DFT results

We ran SevenNet-l3i5 (machine-learned potential) on CdTlN₃O₆ (space group R3) and found that its cell volume per atom is 15 Å3/atom. Experimentally, CdTlN3O6 (R3) has a volume of 14.07 Å³/atom (diffraction).
We ran GAM on LaLuCu₂O₄ (space group P3̄m1) and found that its cell volume per atom is 17 Å3/atom.
When CoPt3 (space group Pm-3m) is calculated with MACE-MPA-0 (machine-learned potential), the cell volume per atom is 15 Å3/atom. Experimentally, it has a volume of 14.06 Å³/atom (diffraction).
When Ga₄Al₄Se₇S (space group P3m1) (+4.5% (0001) biaxial strain) is calculated with rVV10, the cell volume per atom is 27 Å3/atom.
We ran PBEsol+D3 on NaSrSb (space group P63/mmc) and found that its cell volume per atom is 31 Å3/atom.
We ran r2SCAN meta-GGA on Pd₅Cu₃ (space group P4/mmm) and found that its cell volume per atom is 14 Å3/atom.
We ran r2SCAN meta-GGA on La₂Pt₈NiPd (space group P6̄m2) and found that its cell volume per atom is 18 Å3/atom.
We ran DFT (PBEsol) on MgZn5Se2Te4 (space group P3m1) (+1.5% uniaxial strain along [1-100]) and found that its cell volume per atom is 27 Å3/atom.
When NiAlPb (space group F4̄3m) is calculated with WC, the cell volume per atom is 19 Å3/atom.
When RuCo₂PtRh₂Al₆ (space group Pmm2) is calculated with HSE06 hybrid DFT, the cell volume per atom is 13 Å3/atom.
We ran HSE06+D3 on Kr (space group Fm3̄m) (4.5 GPa) and found that its cell volume per atom is 33 Å3/atom.
When Zr₄VB₃N₂ (space group R3̄m) is calculated with DFT (PBEsol), the cell volume per atom is 12 Å3/atom.
We ran DFT (PBEsol) on Mn₂FeSn (space group P4/mmm) and found that its cell volume per atom is 13 Å3/atom.
We ran MACE-MPA-0 (machine-learned potential) on CdSn₃Se₄ (space group R3̄m) (R3m ordering, 12% unlike pairs) and found that its cell volume per atom is 27 Å3/atom.
When MgCu4Sn-type MgLaNi₄ (-3% (001) biaxial strain) is calculated with r2SCAN meta-GGA, the cell volume per atom is 14 Å3/atom.
We ran rVV10 on V₂Sn₃S₁₀ (space group C2/m) and found that its cell volume per atom is 22 Å3/atom.
We ran MACE-MPA-0 (machine-learned potential) on TaCo (space group Cmcm) and found that its cell volume per atom is 14 Å3/atom.
When ZnSc₂GeO₆ (space group P3̄m1) is calculated with r2SCAN+D3(BJ), the cell volume per atom is 12 Å3/atom.
We ran DFT-LDA on FeCo₂PtN (space group P4/mmm) (+1% (001) biaxial strain) and found that its cell volume per atom is 11 Å3/atom.
When Ag₂S (space group Cmcm) is calculated with OFR2, the cell volume per atom is 20 Å3/atom. Measurements on Ag2S (P21/c) find a volume of 18.93 Å³/atom (diffraction).
When Al₃B₃N₄As₂ (space group P3m1) is calculated with r2SCAN+rVV10, the cell volume per atom is 11 Å3/atom.
When WO₂ (space group Pbcn) is calculated with r2SCAN meta-GGA, the cell volume per atom is 11 Å3/atom. As measured, WO2 (P21/c) has a volume of 11.09 Å³/atom (diffraction).
When K₆Bi₂SC₄O₁₆ (space group Fd3̄) is calculated with MACE-MPA-0 (machine-learned potential), the cell volume per atom is 17 Å3/atom.
When C₁₆H₈F₆O₆S₂ (space group P1̄) is calculated with rVV10, the cell volume per atom is 11 Å3/atom. As measured, it has a volume of 11.34 Å³/atom (100 K, diffraction).